Simulation summary

Q: What does PBEsol give for NbMo in Cmm2?
A: The volume is 16.3 Å³ per atom.

Q: What does PBEsol give for Sr₂FeCuO₆ in Fm3̄m?
A: The volume is 11.0 Å³ per atom.

Task: estimate the WC result for CoFe in Pm3̄m (+3% uniaxial strain along [111]).
Answer: volume 11.2 Å³ per atom
Measurements on unstrained CoFe (Pm-3m) find a volume of 11.66 Å³/atom (diffraction).

Task: estimate the PBEsol result for IrCu₅Al₆ in Pmmm.
Answer: density of states within about 0.4 eV of the Fermi level 0.231 states/eV per atom